Simulation summary

| Formula | Symmetry | Case | Theory | Remark | Result | expt. |
|---|---|---|---|---|---|---|
| Pb2SnSr | P4/mmm | at 1 gigapascals | r2SCAN meta-GGA | doubtful | density of states within about 0.2 eV of the Fermi level 0.364 states/eV per atom; mean Fermi velocity 5.047 10⁵ m/s | - |
| RbNi2As2 | I4/mmm | - | SCAN | - | density of states within about 0.2 eV of the Fermi level 0.493 states/eV per atom | - |
| CoTiSi | P-62m | -4.5% (0001) biaxial strain, out-of-plane dimension fixed | DFT (PBEsol) | - | density of states within about 0.2 eV of the Fermi level 0.555 states/eV per atom; energy relative to the unstrained cell 86.36 meV/atom; mean in-plane stress, positive in tension -26.18 GPa | - |
| GeSi4C4Sn | P3m1 | - | DFT (PBE) | doubtful | density of states within about 0.2 eV of the Fermi level 0.183 states/eV per atom | - |
| AgZrTeSe | R3m | at 8 gigapascals | DFT (PBE) | - | density of states within about 0.2 eV of the Fermi level 0.568 states/eV per atom; mean Fermi velocity 4.445 10⁵ m/s | - |
| MnFe2Co | C2/m | -1.2% uniaxial strain along [100] | DFT (PBE) | - | density of states within about 0.2 eV of the Fermi level 1.016 states/eV per atom; spin polarisation near the Fermi level 33.52 %; largest spin moment on one atom 2.418 μB; energy relative to the unstrained cell 1.344 meV/atom; uniaxial stress, positive in tension -3.293 GPa | - |
| Co4NbTi | F-43m | - | vdW-DF-cx | - | density of states within about 0.2 eV of the Fermi level 1.461 states/eV per atom | - |
| Zr4C3N | R-3m | +1.6% (10-10) biaxial strain, out-of-plane dimension fixed | AM05 | - | density of states within about 0.2 eV of the Fermi level 0.170 states/eV per atom | - |
| PdSi | P213 | - | PW91 | - | density of states within about 0.2 eV of the Fermi level 0.321 states/eV per atom | - |
| NiCoFe2 | P-6m2 | +2% (11-20) biaxial strain | MS2 | - | density of states within about 0.2 eV of the Fermi level 0.807 states/eV per atom; mean Fermi velocity 3.163 10⁵ m/s; spin polarisation near the Fermi level -60.04 %; largest spin moment on one atom 2.568 μB | - |
| hcp Cu | - | - | RPBE | - | density of states within about 0.2 eV of the Fermi level 0.340 states/eV per atom; mean Fermi velocity 9.345 10⁵ m/s | - |
| cubic perovskite VCaO3 | - | - | SCAN | - | density of states within about 0.2 eV of the Fermi level 0.283 states/eV per atom | - |
| B1 TiC | - | uniaxial strain ∥ [001]: +2% | DFT (PBE) | - | density of states within about 0.2 eV of the Fermi level 0.153 states/eV per atom; mean Fermi velocity 5.604 10⁵ m/s; energy relative to the unstrained cell 5.298 meV/atom; uniaxial stress, positive in tension 8.289 GPa | - |
| cubic TaC | - | - | r2SCAN meta-GGA | - | density of states within about 0.2 eV of the Fermi level 0.305 states/eV per atom; mean Fermi velocity 9.961 10⁵ m/s | - |
| WMo | Cmme | -1% biaxial strain in the (010) plane | DFT-LDA | - | density of states within about 0.2 eV of the Fermi level 0.530 states/eV per atom; mean Fermi velocity 7.338 10⁵ m/s | - |
| PdCo | P-6m2 | uniaxial strain ∥ [11-20]: -1.2% | DFT (PBEsol) | - | density of states within about 0.2 eV of the Fermi level 1.024 states/eV per atom; mean Fermi velocity 3.326 10⁵ m/s; spin polarisation near the Fermi level -73.49 %; largest spin moment on one atom 1.907 μB; energy relative to the unstrained cell 1.537 meV/atom; uniaxial stress, positive in tension -3.127 GPa | unstrained PdCo (phase not stated): ordered moment = 1.97 μB (for Co, neutron diffraction) |
| Al4AuMn | I422 | - | WC | - | density of states within about 0.2 eV of the Fermi level 0.394 states/eV per atom; spin polarisation near the Fermi level 9.03 %; largest spin moment on one atom 2.180 μB | - |
| Zr4SSeTe6 | - | atomically thin sheet | DFT-LDA | - | density of states within about 0.2 eV of the Fermi level 0.253 states/eV per atom | - |
| NiCu3 | C2/m | - | DFT (PBEsol) | - | density of states within about 0.2 eV of the Fermi level 0.513 states/eV per atom; mean Fermi velocity 5.074 10⁵ m/s | - |
| CoFe3 | Cmmm | uniaxial strain ∥ [100]: -0.8% | DFT (PBEsol) | - | density of states within about 0.2 eV of the Fermi level 0.897 states/eV per atom; mean Fermi velocity 3.169 10⁵ m/s; spin polarisation near the Fermi level -5.25 %; largest spin moment on one atom 2.397 μB; energy relative to the unstrained cell 0.436 meV/atom; uniaxial stress, positive in tension -1.451 GPa | - |
| NiCoGe2 | Pmm2 | - | DFT (PBE) | - | density of states within about 0.2 eV of the Fermi level 0.469 states/eV per atom; mean Fermi velocity 3.329 10⁵ m/s; spin polarisation near the Fermi level -45.88 %; largest spin moment on one atom 0.461 μB | - |
| gupeiite (Fe3Si) | - | - | DFT (PBEsol) | - | density of states within about 0.2 eV of the Fermi level 0.778 states/eV per atom; mean Fermi velocity 2.493 10⁵ m/s; spin polarisation near the Fermi level -8.49 %; largest spin moment on one atom 2.531 μB | ordered moment = 1.2 μB (for Fe) |
| MoTi3 | Fm-3m | - | DFT (PBE) | - | density of states within about 0.2 eV of the Fermi level 1.736 states/eV per atom; mean Fermi velocity 3.146 10⁵ m/s; spin polarisation near the Fermi level 11.80 %; largest spin moment on one atom 0.839 μB | - |
| Ta2MoC3 | I4/mmm | - | DFT (PBE) | - | density of states within about 0.2 eV of the Fermi level 0.380 states/eV per atom | - |
| Al5CuRu2 | Pmm2 | - | DFT (PBEsol) | - | density of states within about 0.2 eV of the Fermi level 0.285 states/eV per atom | - |
| VCrSe2Te2 | P-6m2 | - | rev-vdW-DF2 | - | density of states within about 0.2 eV of the Fermi level 0.530 states/eV per atom; spin polarisation near the Fermi level -10.18 %; largest spin moment on one atom 0.786 μB | - |
| AuNi2Sb | Fm-3m | - | PW91 | - | density of states within about 0.2 eV of the Fermi level 0.594 states/eV per atom; mean Fermi velocity 5.386 10⁵ m/s | - |
| VNb4C5 | R-3m | +1% (11-20) biaxial strain | r2SCAN meta-GGA | - | density of states within about 0.2 eV of the Fermi level 0.411 states/eV per atom | - |
| Co6WTa | P-6m2 | - | DFT (PBEsol) | - | density of states within about 0.2 eV of the Fermi level 0.935 states/eV per atom | - |
| Hg3Au | P6_3/mmc | - | PBE+D4 | doubtful | density of states within about 0.2 eV of the Fermi level 0.342 states/eV per atom | - |
| CrSeTe | P3m1 | +0.75% shear strain between [0001] and [11-20] | optB88-vdW | - | density of states within about 0.2 eV of the Fermi level 0.531 states/eV per atom; mean Fermi velocity 4.354 10⁵ m/s; spin polarisation near the Fermi level 48.63 %; largest spin moment on one atom 2.895 μB; energy relative to the unstrained cell 0.045 meV/atom; shear stress 0.086 GPa | - |
| β-LiAl | Fd-3m | - | DFT (PBEsol) | - | density of states within about 0.2 eV of the Fermi level 0.189 states/eV per atom; mean Fermi velocity 5.450 10⁵ m/s | - |